First-principles data

TiMoPtAl (space group Pmmm) by EAM (force field) (remark: doubtful: it relaxed to a cell whose proportions differ from the given one's by over 8%; without LO-TO splitting) → maximum zone-center phonon frequency (no LO-TO splitting) 280 1/cm
HgZn3SeTe3 (space group R3m, rhombohedral) by r2SCAN meta-GGA (remark: without LO-TO splitting) → maximum zone-center phonon frequency (no LO-TO splitting) 216 1/cm
SrTa2SO5 (space group Cm, monoclinic) by GGA-PBEsol (remark: doubtful) → directional harmonic mean hole mass ⟨1/mh*⟩⁻¹ 4.035 mₑ
antiperovskite Sc3InN (space group Pm-3m), -1% uniaxial strain along [111] by HSE06 hybrid DFT (remark: without LO-TO splitting) → maximum zone-center phonon frequency (no LO-TO splitting) 484 1/cm
In2Ga2S3Se (space group R3m), -1% biaxial strain in the (0001) plane by rVV10 → computed lowest direct bandgap 0.547 eV
Be2Ge2PBiAs2 (space group C2, monoclinic) by PET-OMat-S (machine-learned potential) → volume per atom 21.5 Å3/atom
BaSr2CaSe4 (space group Cmmm, orthorhombic), +1.5% (010) biaxial strain, out-of-plane dimension fixed by GGA-PBEsol (remark: without LO-TO splitting) → maximum zone-center phonon frequency (no LO-TO splitting) 186 1/cm
InS (space group Pnnm, orthorhombic), +1% (100) biaxial strain, out-of-plane dimension fixed by RS-DDH → computed lowest direct bandgap 2.428 eV [measured: unstrained InS (Pnnm): smallest direct gap 2.45 eV (single crystal, 290 K, electroreflectance)]
In4AlGaP2As4 (space group Cm, monoclinic), biaxially strained by +0.75% in the (001) plane by PET-MAD-S 1.6+D3(BJ) (machine-learned potential) (remark: without LO-TO splitting) → maximum zone-center phonon frequency (no LO-TO splitting) 356 1/cm
MgFe2O3 (space group Immm) by PBEsol+DMFT → max. long-lived d moment (PM state) 3.842 μB, largest equal-time local magnetic moment of any d shell 3.862 μB
AgCu (space group P63/mmc, hexagonal), lattice parameters set to SnCu values by BEEF-vdW → electronic DOS in a window of about ±0.2 eV centered on the Fermi energy 0.303 states/eV per atom, ⟨vF⟩ 8.665 10⁵ m/s
Ruddlesden-Popper Ba2ZrO4 (space group I4/mmm), -3% biaxial strain in the (001) plane by rigid-ion Morse (force field) (remark: without LO-TO splitting) → maximum zone-center phonon frequency (no LO-TO splitting) 1039 1/cm
PtCl3I (space group C2/m, monoclinic) by LC-ωPBE+SOC → computed Eg 5.87 eV
Sc2GaAl2N5 (space group R3m, rhombohedral) by GGA-PBEsol (remark: doubtful) → mean κ_lat (T = 300 K) 9.857 W/(m K), lattice thermal conductivity in the c direction at room temperature 6.082 W/(m K), directionally averaged lattice thermal conductivity at room temperature without isotope scattering 9.883 W/(m K)
Pb2Sb2STe4 (space group R3m, rhombohedral) by rVV10 → Voigt–Reuss–Hill shear modulus 9.07 GPa, modulus of elasticity (Hill average) 24.95 GPa, C11 57.45 GPa, C12 25.75 GPa, C13 23.64 GPa
CaSi2Al2 (space group P4/nmm, tetragonal) by r2SCAN meta-GGA → ΔEf -0.18 eV per atom